DFT results

formula & space group & theory & calculated band gap [eV] & measured \\
\hline
BaHfN2 & P4/nmm & HSE06 & 2.24 & band gap = 2.17 eV (polycrystal, optical absorption edge) \\
bismuth oxytelluride & P-3m1 & HSE06 & 1.18 & - \\
Co3Ga2Ge2 & R-3m & r2SCAN & 0.00 & - \\
HfNbSnB & P-6m2 & r2SCAN & 0.00 & - \\
PbBiO2Br & Cmcm & HSE06 & 2.77 & PbBiO2Br (I4/mmm): band gap = 2.47 eV \\
Ag5(PO4)Se & P4/nmm & GW (G₀W₀@r²SCAN) & 1.53 & - \\
LiMgAlF6 & P-31c & HSE06 & 10.34 & - \\
Li2Mn2PN & P4mm & r²SCAN+rVV10 & 0.50 & - \\
Lu2O2Te & I4/mmm & HSE06 & 1.24 & - \\
tantala & I41/amd & DD-r²SCANH with spin-orbit coupling & 4.47 & Ta2O5 (phase not stated): band gap = 4.2 eV (300 K) \\
KAgPbF6 & R3 & HSE06 & 1.75 & - \\
C15 LaPt2 & Fd-3m & PBE & 0.00 & band gap = 0 eV (a metal, no gap) \\